Computed values

According to r2SCAN meta-GGA, SrHgO2 (strontium mercury oxide) (Pnma, No. 62) has an average volume per atom of 15.8 A^3/atom. When SrHgO2 (P3221) is measured, the volume is 20.14 Å³/atom (diffraction).